Computed values

* high quartz (silica): DFT (LDA) lattice constant a 5.055 Å, lattice constant c 5.544 Å, density 2.439 g/cm³, mean distance to the nearest neighbour 1.608 Å, mean distance from Si to its 4 nearest neighbours 1.608 Å; vs experiment: a = 5.01, c = 5.47 Å (high quartz (hexagonal), high-temperature form), density 2.533 g/cm³ (β-quartz)
* trigonal In2AlAs3 in P3m1: DFT-PBE lattice constant a 4.259 Å, lattice constant c 10.44 Å
* tetragonal Au3Cu in P4/mmm, Co-on-Cu substitution, 1-in-8 replacement: DFT-PBEsol lattice constant a 2.876 Å, lattice constant c 7.528 Å, mean distance from the doped site to its 12 nearest neighbours 2.717 Å, change in volume per atom -0.043 %
* monoclinic scandium tantalate in Pc, Nb-on-Ta substitution, 1-in-4 replacement: DFT-PBEsol lattice constant a 5.008 Å, lattice constant b 5.073 Å, lattice constant c 5.144 Å, mean distance from the doped site to its 7 nearest neighbours 2.060 Å, change in volume per atom -0.015 %
* orthorhombic ordered Zr0.25Ti0.75O2 in Immm: DFT-r2SCAN lattice constant a 6.084 Å, lattice constant b 6.568 Å, density 4.543 g/cm³, mean distance to the nearest neighbour 1.966 Å, mean distance from Zr to its 6 nearest neighbours 2.079 Å
* sodium zinc antimonide, (100) film, roughly 11 angstroms thick: DFT-PBEsol lattice constant a 4.382 Å, lattice constant b 7.381 Å, mean distance to the nearest neighbour 2.822 Å, height between the outermost atoms 9.224 Å
* triclinic SiSSe in P1, P-on-Se substitution (site 1 of 4), with 8.33% phosphorus: DFT-PBEsol lattice constant a 5.887 Å, lattice constant b 6.015 Å, lattice constant c 7.959 Å, mean distance from the doped site to its 2 nearest neighbours 2.249 Å, change in volume per atom -1.140 %
* 3R-LaCuO2: DFT-PBEsol lattice constant a 3.823 Å, lattice constant c 16.87 Å, density 5.470 g/cm³, mean distance to the nearest neighbour 1.960 Å, shortest distance between two atoms 1.805 Å; vs experiment: a = 3.833, c = 17.092 Å (delafossite)
* cubic Ba2TiZrO6 in Fm-3m, Bi-on-Zr substitution, 1-in-4 replacement: DFT-PBEsol lattice constant a 8.211 Å, mean distance from the doped site to its 6 nearest neighbours 2.185 Å, change in volume per atom 1.649 %
* wurtzite boron phosphide: DFT-PBEsol lattice constant a 3.179 Å, lattice constant c 5.274 Å, density 3.005 g/cm³, mean distance to the nearest neighbour 1.952 Å, mean distance from P to its 4 nearest neighbours 1.957 Å; vs experiment: BP (cubic, F-43m): density 2.9 g/cm³ (298 K)
* melilite-type Ba2ZnGe2O7: DFT-r2SCAN lattice constant a 8.373 Å, lattice constant c 5.572 Å
* rhombohedral antimony: DFT-PBE lattice constant a 4.375 Å, lattice constant c 11.54 Å, density 6.343 g/cm³, mean distance to the nearest neighbour 2.950 Å, shortest distance between two atoms 2.950 Å; vs experiment: a = 4.307, c = 11.273 Å (A7, 299 K), density 6.697 g/cm³ (α (rhombohedral), 299 K)
* hexagonal ordered W0.5Mo0.5Se2 in P-6m2: rev-vdW-DF2 lattice constant a 3.303 Å, lattice constant c 13.06 Å
* Ti2HfCN2 in Imm2: DFT-PBEsol lattice constant a 3.081 Å, lattice constant b 4.337 Å, lattice constant c 9.247 Å
* hexagonal molybdenum phosphide in P63/mmc: DFT-PBEsol lattice constant a 3.195 Å, lattice constant c 6.402 Å, density 7.446 g/cm³, mean distance to the nearest neighbour 2.442 Å, shortest distance between two atoms 2.442 Å; vs experiment: MoP (P-6m2): density 7.5 g/cm³
* chalcopyrite cadmium germanium arsenide, Ga-on-Ge substitution, 1-in-8 replacement: DFT-r2SCAN lattice constant a 5.959 Å, lattice constant c 11.37 Å, mean distance from the doped site to its 4 nearest neighbours 2.449 Å, change in volume per atom -0.061 %
* rhombohedral HgGeSb2 in R3m, Si-on-Sb substitution (next to 3 Ge and 1 Hg), 1-in-14 replacement: DFT-PBEsol lattice constant a 4.409 Å, lattice constant c 21.91 Å, mean distance from the doped site to its 4 nearest neighbours 2.487 Å, change in volume per atom -2.736 %
* beta-brass (CuZn) in Pm-3m: DFT-PBEsol lattice constant a 2.904 Å, density 8.746 g/cm³, mean distance to the nearest neighbour 2.515 Å, shortest distance between two atoms 2.515 Å; vs experiment: a = 2.95 Å (β' (β-brass), CsCl type, 298 K), density 8.32 g/cm³ (zhanghengite, calculated from X-ray cell)
* trigonal Sr2MgH6 in P-3m1: DFT-PBEsol lattice constant a 5.412 Å, lattice constant c 4.148 Å, density 3.244 g/cm³, mean distance to the nearest neighbour 2.074 Å, shortest distance between two atoms 1.944 Å; vs experiment: a = 5.561, c = 4.171 Å (293 K, powder diffraction)
* In6TeSe3S2, sheet: DFT-PBEsol lattice constant a 6.913 Å, mean distance to the nearest neighbour 2.608 Å, height between the outermost atoms 5.531 Å, mean distance from In to its 4 nearest neighbours 2.668 Å
* GeSiC2 in P-6m2: r2SCAN+D3(BJ) lattice constant a 3.147 Å, lattice constant c 7.001 Å
* Li2ZrTeO6 in R3, Hg substituting for Li (site 2 of 2), 1 in 8: DFT-r2SCAN lattice constant a 5.274 Å, lattice constant c 13.93 Å, mean distance from the doped site to its 3 nearest neighbours 2.160 Å, change in volume per atom 4.363 %
* rhombohedral Li2TaNbO6 in R3, Zn-on-Li substitution (site 1 of 2), 1-in-8 replacement: DFT-PBE lattice constant a 5.207 Å, lattice constant c 13.97 Å, mean distance from the doped site to its 6 nearest neighbours 2.196 Å, change in volume per atom 0.811 %
* monoclinic ordered MoGe1.25Si0.75 in Pm, As-on-Ge substitution (site 1 of 5), with 20% arsenic: DFT-PBEsol lattice constant a 6.288 Å, lattice constant b 3.371 Å, lattice constant c 8.487 Å, mean distance from the doped site to its 10 nearest neighbours 2.771 Å, change in volume per atom 0.386 %